r²SCAN+rVV10 gives Li₂TiCl₆ (P3̄1m) a V/N of 21.0 Å^3/atom. r²SCAN gives Fe₅CoGa₂ (P4̄m2) a V/N of 12.0 Å^3/atom. r²SCAN predicts that the (10-11) surface of Os (P63/mmc) has a surface energy per unit area of 3.74 J/m^2. r²SCAN+rVV10 with the gap of HSE06, with independent particles predicts that Pb3SnTe4 (P4/mmm) has a maximum principal long-wavelength index of refraction of 5.14 and a single-oscillator energy E0 of 2.0 eV. HSE predicts that RbNaO (P4/nmm) has a calculated Eg^dir of 3.94 eV and a calculated Eg (with SOC) of 3.79 eV. r²SCAN's bands fitted to HSE06's (with spin-orbit coupling) gives Bi₂In₄Se₉ (P3̄c1) an Eg of the adopted band structure in HSE06 with spin-orbit interaction of 1.03 eV. r²SCAN gives skutterudite Co₂Ge₃S₃ a V/N of 16.0 Å^3/atom. GGA-PBEsol gives TiNb₃Al₂C₂ (P3m1) a resistivity of a square wire of width 8 nm at 300 K of 28.3 uOhm cm. HSE06 without spin-orbit coupling, at 300 K gives InSbTe₃ (R3m) (carriers: holes) a hole density-of-states effective mass (HSE06, no SOC) of 1.27 mₑ. r²SCAN predicts that CaZrV₂O₈ (I4̄m2) has a bulk modulus K of 147 GPa. r²SCAN predicts that MnGe₂Se₄ (Pnma) has a maximum local moment m_max of 4.41 Bohr magnetons, a net magnetization of 0.00 T and a lowest energy among non-FM spin configurations, referenced to FM of -22 meV per magnetic atom. r²SCAN+U gives Zn₃ScMo₂O₈ (P1̄) a magnetic moment per atom of 0.00 μB per atom. r²SCAN predicts that Ba₃W₂O₉ (R3̄c) has a calculated bandgap of 3.92 eV. Experimentally, PrAlO3 (R-3c) has a volume of 10.78 Å³/atom (diffraction). r²SCAN+rVV10 gives rhombohedral praseodymium aluminate a V/N of 10.7 Å^3/atom. r²SCAN, with a whole hole gives Fe2GeO4 (Fd-3m) an O K-edge XANES first-peak cross section (full core hole) of 0.745 Mb, a photon energy of the first O K-edge NEXAFS peak (FCH) of 532.5 eV, an O K-edge E0 (first inflection, FCH) of 531.7 eV and an O K-edge XANES main peak position with a full core hole of 535.9 eV. r²SCAN predicts that CaBi3O7 (Pnma) has a mass per unit volume of 7.60 g/cm³, an E_hull (compound itself excluded from the hull) of 112 meV per atom, a cohesive energy of the solid of 4.04 eV per atom and a density of states at the Fermi level of 0.26 per eV per atom. r²SCAN gives the cubic pyrochlore calcium pyroniobate (211) surface a surface energy per unit area of 1.33 J/m^2. r²SCAN predicts that Ge₂SeS (P2₁/m) has a magnetic moment per atom of 0.00 μB per atom. Eliashberg theory (on r²SCAN's linear response, with PBEsol's spin-orbit correction) predicts that Ti₃TlN (Cmcm) has a r2SCAN electronic specific heat coefficient γ, including any spin-orbit correction of 11.33 mJ/(mol K²), a Tc (anisotropic Eliashberg, r2SCAN, any SOC correction included) of 0.5 K, a λ of 0.40, a superconducting critical temperature Tc from the isotropic Eliashberg equations of 0.4 K, a r2SCAN London penetration depth λL in the clean limit, including any SOC correction of 76 nm and a ξ_clean (r²SCAN, incl. spin-orbit coupling correction, if any) of 653 nm. r²SCAN gives yttrium sulfide (R3̄c) a lattice thermal conductivity κa at 300 K from r2SCAN BTE calculations of 5.51 W/(m·K), a b-axis κl at T = 300 K obtained by solving the BTE with the r²SCAN functional of 5.51 W/(m·K), a κph ∥ c (300 K, BTE, r2SCAN) of 6.62 W/(m·K), a phonon mean-free-path at a normalised accumulated thermal conductivity of 0.5 at 300 K (Peierls–Boltzmann equation, r²SCAN) of 59.2 nm, an isotopically pure average lattice thermal conductivity at 300 K (r2SCAN, BTE) of 5.89 W/(m·K) and a proportion of heat-carrying phonon scattering due to four-phonon interactions in an r2SCAN BTE calculation at 300 K of 5.3 %. r²SCAN+rVV10 gives the Ti₂ReHg (110) surface (Fm3̄m) a WF of 4.62 eV. GGA-PBEsol predicts that the PbPd₂O₄ (100) surface (I4₁/a) has a WF of 6.05 eV. r²SCAN+rVV10 predicts that the Al₂TeSe₂ (010) surface (Cc) has a surface energy per unit area of 0.45 J/m^2. In the lab, NaGe2VO6 (C2/c) shows a volume of 11.60 Å³/atom (diffraction). r²SCAN predicts that clinopyroxene NaGe₂VO₆ has a V/N of 11.6 Å^3/atom. Meep, on r²SCAN predicts that TaNb₃Ga₂C₂ (P3m1) (gap: HSE06, wavelength: 193, period: 100, width: 30, height: 150) has a WGP extinction ratio at 193 nm of 24.6 dB and a wire grid polarizer transmission (193 nm) of 32 %. r²SCAN predicts that the (120) surface of Sr2Mn2O5 (Pbam) has a surface energy per unit area of 1.20 J/m^2. AMSET without the carriers' screening of phonons (r²SCAN's bands fitted to HSE06's, with spin-orbit coupling) gives sulvanite Cu3NbTe4 (P-43m) a Seebeck coefficient calculated with AMSET at 600 K and an electron concentration of 10¹⁹ cm⁻³ of -504 μV K⁻¹, a Fröhlich scattering rate for electrons in the pristine material at 600 K of 19.9 per ps, a fraction of electron scattering due to polar phonons in the pure crystal at 600 K of 78 % and an AMSET n-type conductivity at 600 K for n = 10¹⁹ cm⁻³ of 55 S/cm. r²SCAN gives L12 YPd3 (Pm-3m) a magnetic moment per atom of 0.00 μB per atom. r²SCAN gives BaAu₄Ga₄ (I4/m) a G-modulus of 26 GPa and a Young's modulus of 69 GPa. r²SCAN predicts that BaAl₄ (I4/mmm) has a V/N of 23.6 Å^3/atom. DD-r²SCANH with spin-orbit coupling gives Ga2O3 (Pbcn) an excess of the smallest direct bandgap over the fundamental bandgap at the DD-r2SCANH level of 0.16 eV. r²SCAN predicts that HfTi2Sn (Cmcm) has a V/N of 19.2 Å^3/atom.